Computed values

Task: estimate the HSE06@PBE result for monoclinic HfPtS2Se2 (P2/m, monoclinic).
Answer: calculated smallest direct gap 1.381 eV

Task: estimate the revPBE result for trigonal Na2SeO3 (sodium selenite) (P321, trigonal).
Answer: calculated smallest direct gap 4.429 eV

Experiment gives GaP0.25As0.75 (alloy, F-43m) a band gap of 1.72 eV (film, photoluminescence).
Task: estimate the PBE0 result for rhombohedral ordered GaP0.25As0.75 (R3m, rhombohedral) ((0001) in-plane biaxial strain of +1%).
Answer: calculated smallest direct gap 1.701 eV

Experimentally, Ag2ZnGeS4 (I-42m) has a band gap of 2.5 eV (tetragonal).
Task: estimate the HSE06@PBE result for Ag2ZnGeS4 (I-42m).
Answer: calculated smallest direct gap 1.655 eV

Task: estimate the r2SCAN result for rhombohedral ordered ZnSn0.5Ge0.5O3 (R3, rhombohedral).
Answer: calculated smallest direct gap 2.365 eV

Task: estimate the PBE result for tetragonal ordered PbS0.2Te0.8 (I4/mmm, tetragonal) (uniaxially strained by +3% along [100], zero transverse strain).
Answer: calculated smallest direct gap 0.555 eV

Task: estimate the PBEsol result for tetragonal ordered Hf0.5Zr0.5SiO4 (I-4, tetragonal).
Answer: calculated smallest direct gap 4.521 eV

Q: What does r2SCAN give for tetragonal SrPbTi2O6 (I-42m, tetragonal)?
A: The calculated smallest direct gap is 2.384 eV.

Task: estimate the r2SCAN result for tetragonal ordered Hf0.5Zr0.5O2 (P-4m2, tetragonal) (in the HfGeO4 lattice).
Answer: calculated smallest direct gap 5.049 eV

As measured, Zr0.5Ti0.5O2 (alloy, Pbcn) has a band gap of 3.65 eV (diffuse reflectance at room temperature).
Task: estimate the PBE result for tetragonal ordered Zr0.5Ti0.5O2 (P4/mmm, tetragonal).
Answer: calculated smallest direct gap 1.442 eV

Q: What does HSE06 give for a nanosheet of V2O5 (vanadium pentoxide) (+3% uniaxial strain along the shortest lattice vector, other dimensions fixed)?
A: The calculated smallest direct gap is 3.939 eV.

Q: What does HSE03 give for rhombohedral HgSnS3 (R-3, rhombohedral)?
A: The calculated smallest direct gap is 1.258 eV.

Q: What does PBE0 give for orthorhombic SbGaS2Te (Imm2, orthorhombic) (under an applied pressure of 4 GPa)?
A: The calculated smallest direct gap is 1.071 eV.

Q: What does HSE06@PBE give for Zn4Te3S (Cm) (+2% uniaxial strain along [010])?
A: The calculated smallest direct gap is 1.436 eV.

Q: What does PW91 give for a sheet of SnS2?
A: The calculated smallest direct gap is 1.800 eV.

Q: What does HSE06@PBE give for orthorhombic GeSi2 (Imm2, orthorhombic) (under biaxial strain of +1.6% in the (001) plane, other dimensions fixed)?
A: The calculated smallest direct gap is 1.642 eV.

Q: What does HSE06 give for trigonal Ga2AlSbAs2 (P3m1, trigonal)?
A: The calculated smallest direct gap is 0.653 eV.

Task: estimate the GW (G₀W₀@PBE) result for LiNbO2 (P63/mmc) (+0.5% biaxial strain in the (0001) plane).
Answer: calculated smallest direct gap 2.374 eV

As measured, MgZn2O3 (alloy, P63mc) has a band gap of 3.99 eV (film, optical transmission).
Q: What does r2SCAN give for tetragonal MgZn2O3 (I-4m2, tetragonal) ((001) in-plane biaxial strain of +2.4%)?
A: The calculated smallest direct gap is 1.897 eV.

Task: estimate the revTPSS result for rhombohedral KInS2 (R-3m, rhombohedral).
Answer: calculated smallest direct gap 2.349 eV

Task: estimate the HSE03 result for orthorhombic ordered Si0.5Ge0.5 (Pmm2, orthorhombic).
Answer: calculated smallest direct gap 1.023 eV

Q: What does PBE+D3 give for trigonal ordered CdS0.25Se0.5Te0.25 (P3m1, trigonal) (remark: doubtful: the gap is so narrow that the bands may be crossed or inverted)?
A: The calculated smallest direct gap is 0.067 eV.

Task: estimate the r2SCAN result for In2GaAlAs4 (Cm).
Answer: calculated smallest direct gap 0.694 eV

When unstrained ZnSe (F-43m) is measured, the band gap is 2.8 eV (0 K).
Task: estimate the GW (G₀W₀@PBE) result for zinc-blende ZnSe ((001) in-plane biaxial strain of -2%).
Answer: calculated smallest direct gap 2.379 eV